Calculated properties

DFT-LDA run on MgSnSSe in R3m, (11-20) surface, 7.8 Å film finished: ionisation energy = 4.90 eV
DFT (PBE) run on ZrTiFe₂H₂ in Amm2, No. 38 finished: magnetic moment = 0.09 μB/atom
PW91 run on ordered Sc₀.₆Ga₀.₄N in C2/m, No. 12, (100) surface, thickness t = 18.0 Å (remark: doubtful: it includes the strain energy of another functional's geometry) finished: specific surface energy = 2.68 J/m2
BLYP+D3 run on GeSiC2 in R3m, (11-20) surface, 6.3 Å film, hydrogen-capped finished: calculated direct band gap = 2.868 eV
rev-vdW-DF2 run on Sn₃Ge₅S₄Se₄ in Pm, No. 6, isolated sheet, 1-layer finished: me* = 0.22 m_0
r2SCAN meta-GGA run on InBP₂, (112̄0) thin film, ~7 Å thick, indexed on the ordered crystal's axes, outermost P replaced by Sb finished: calculated direct band gap = 0.847 eV
LAK run on Sb2SeTe2 in R3m, sheet, 1 layer (remark: doubtful) finished: ionisation energy = 4.82 eV
r2SCAN meta-GGA run on Sr₂MgWO₆ in I4/m, No. 87, (100) surface, thickness t = 11.1 Å finished: calculated direct band gap = 2.167 eV; vs lab value: bulk Sr2MgWO6 (I4/m): optical gap = 3.6 eV (at room temperature, from the onset of optical absorption)
r2SCAN meta-GGA run on SnReS4 in P-6m2, Se substituting for S (next to 3 Re), 1 in 16 finished: density of states within about 0.4 eV of the Fermi energy = 0.312 states/eV per atom
HSE06@PBE run on Sr₂CN₂Cl₂ in C2/m, No. 12, (010) surface, thickness t = 6.3 Å finished: calculated E_gap = 4.08 eV
vdW-DF run on GaAl3S6 in Cm, (010) surface, 3.6 Å film finished: calculated E_gap = 1.68 eV
PET-OMat-S+D3(BJ) (machine-learned potential) run on ordered Sc₀.₆In₀.₄N in C2/m, No. 12, (100) surface, thickness t = 18.6 Å finished: specific surface energy = 3.14 J/m2
r2SCAN+D3(BJ)-ATM run on ordered Ta₀.₅Nb₀.₅Se₄ in P422, No. 89, (110) surface, thickness t = 8.3 Å finished: E_vac − EF = 4.07 eV
PBE+D3(BJ) run on HfNbS₄ in P3̄m1, No. 164, neutral S vacancy (next to 3 Hf), 24-atom simulation cell finished: density of states within about 0.4 eV of the Fermi energy = 0.521 states/eV per atom
PW91 run on NaLiNb₂O₆ in R3, No. 146 finished: E_f = -2.71 eV per atom
r2SCAN meta-GGA run on ordered Cd₀.₅Zn₀.₅Se in R3m, No. 160 finished: cell volume per atom = 25.7 Å³ per atom
DFT-LDA run on NiSi2 in Fm-3m finished: density of states within about 0.4 eV of the Fermi energy = 0.283 states/eV per atom
HSE03 run on Ge₂Si in I4̄m2, No. 119, (100) surface, H-terminated 8.0 Å slab finished: E_vac − E_CBM = 3.13 eV
DFT (PBEsol) run on Ga₄Al₂N₃P₃ in P3m1, No. 156, C atom occupying a N lattice site (site 1 of 3), dopant: C, 16.7% finished: cell length a = 3.458 angstrom, length of lattice vector c = 17.61 angstrom, ⟨d⟩ from the doped site to its 4 NNs = 2.029 angstrom, ΔV/V (per-atom volumes) = 0.428 %
r2SCAN meta-GGA run on 3C-AlN, Se atom occupying a N lattice site, substitution level 1/16 (remark: doubtful) finished: net spin magnetization integrated over the cell = 0.343 Bohr magnetons, largest atomic spin magnetic moment = 0.007 Bohr magnetons
DFT (PBEsol) run on antiferrodistortive SrTiO₃ finished: cell volume per atom = 11.8 Å³ per atom; vs lab value: volume = 11.84 Å³/atom (diffraction)
RPBE run on Cd2SeS in Pmn21 finished: calculated E_gap = 0.87 eV
DFT (PBEsol) run on TiPdZn₂ in P4/mmm, No. 123, In atom occupying a Zn lattice site, dopant: In, 6.25% finished: cell length a = 3.016 angstrom, length of lattice vector c = 6.428 angstrom, ⟨d⟩ from the doped site to its 13 NNs = 2.850 angstrom, ΔV/V (per-atom volumes) = 1.565 %
DFT (PBEsol) run on CeAl₃, (111) thin film, ≈10 Å thick, Ce → La substitution at the outermost Ce sites finished: calculated E_gap = 0.00 eV